DFT results

[GGA-PBEsol] HgNa2Te2 (I4/mmm, tetragonal): static ε_r = 8.7
[HSE] GaLuY2N (P4/mmm, tetragonal), lattice fixed to that of Y2ScGaN: near-Fermi-level density of states (DOS, window half-width ≈ 0.2 eV) = 0.334 states/eV per atom
[HISS] α-zinc diphosphide, biaxial ε_∥ = +1%, (001) plane: calculated band gap = 2.46 eV; vs measured: unstrained ZnP2 (P41212): band gap = 2.14 eV (300 K, indirect absorption edge)
[r²SCAN] delta-Al3Pd2 (P-3m1, trigonal), +2% biaxial (11-20) strain at constant perpendicular cell length: average nearest-neighbour interatomic distance = 2.580 Å, d_min(Pd–first shell) = 2.580 Å, longest Pd–X distance (X = first-shell neighbor) = 2.986 Å
[r²SCAN+rVV10+SOC] SrCdZn2Sn (Imm2): near-Fermi-level density of states (DOS, window half-width ≈ 0.2 eV) = 0.349 states/eV per atom
[r²SCAN] SnSiO4 (P2/c, monoclinic) (remark: doubtful): orientationally averaged effective hole mass (harmonic average) = 2.040 m_e
[GGA-PBEsol] Mg2InSbN4 (Pmn21): bulk modulus B_0 = 126 GPa
[GFN1-xTB (tight binding)] Ga3PAs2 (Imm2, orthorhombic): cell volume per atom = 23.5 Å^3/atom
[HSE] D03 triiron aluminide, biaxial ε_∥ = +2%, (001) plane: total magnetic moment per atom = 2.03 μB per atom; vs measured: unstrained Fe3Al (Fm-3m): saturation moment per atom = 1.3 μB
[SevenNet-l3i5 (machine-learned potential)] AuY (Cmcm, orthorhombic): cell volume per atom = 24.4 Å^3/atom; vs measured: AuY (Pm-3m): volume = 22.54 Å³/atom (diffraction)
[r²SCAN] silver lanthanum molybdate (I-4, tetragonal), at 15 GPa: change in cell volume = -12.63 %
[GGA-PBEsol] Zn3V (Fm-3m, cubic): cell volume per atom = 13.7 Å^3/atom; vs measured: Zn3V (Pm-3m): volume = 14.24 Å³/atom (diffraction)
[rMS-RPBEl] PdNi3Nb4Hf4 (I4mm, tetragonal): near-Fermi-level density of states (DOS, window half-width ≈ 0.4 eV) = 0.805 states/eV per atom
[PBEsol+DMFT] Co4YMg (F-43m, cubic): largest persistent d-electron local moment in the paramagnet = 0.521 μ_B, largest equal-time local magnetic moment of any d shell = 1.501 μ_B, quasiparticle mass renormalisation = 1.932
[GGA-PBEsol] ilmenite-type calcium tin oxide, -3% uniaxial deformation along [11-20] (remark: without LO-TO splitting): highest-frequency Γ mode without LO–TO splitting = 610 1/cm
[r²SCAN] Sc4GeSe2S (P2/m, monoclinic): near-Fermi-level density of states (DOS, window half-width ≈ 0.2 eV) = 0.402 states/eV per atom
[GGA-PBEsol] α-cadmium diphosphide, -1.5% uniaxial deformation along [010]: static ε_r = 11.6
[GW (G0W0 from HSE06)] SiGe (Pnnm, orthorhombic): calculated lowest direct bandgap = 1.117 eV
[GGA-PBEsol] RbCdIrH6 (F-43m): calculated lowest direct bandgap = 2.817 eV
[BEEF-vdW] RuAsP (Pmn21), +3% biaxial strain in the (001) plane: strain energy = 30.19 meV per atom, direction-averaged in-plane stress σ_ip (positive for tension) = 9.601 GPa
[TASK] Al6SbAs5 (Cm, monoclinic) (remark: doubtful): conduction-band effective mass = 0.21 m_e
[r²SCAN+rVV10] PdTa (P4/nmm, tetragonal), biaxial ε_∥ = +1.5%, (001) plane: cell volume per atom = 16.5 Å^3/atom
[GGA-PBEsol] ScMnAsO (P4/nmm), -0.5% biaxial strain in the (001) plane: near-Fermi-level density of states (DOS, window half-width ≈ 0.2 eV) = 0.318 states/eV per atom, spin polarization ratio near the Fermi energy = -21.80 %, largest atomic spin magnetic moment = 1.662 μ_B, strain energy = 0.384 meV per atom, direction-averaged in-plane stress σ_ip (positive for tension) = -1.094 GPa
[r²SCAN] BeMgGe2As4 (I-4, tetragonal), lattice fixed to that of MgBeGe2P4 (remark: doubtful): mean electronic dielectric constant ε_∞ = 10.37, orientationally averaged refractive index in the long-wavelength limit = 3.220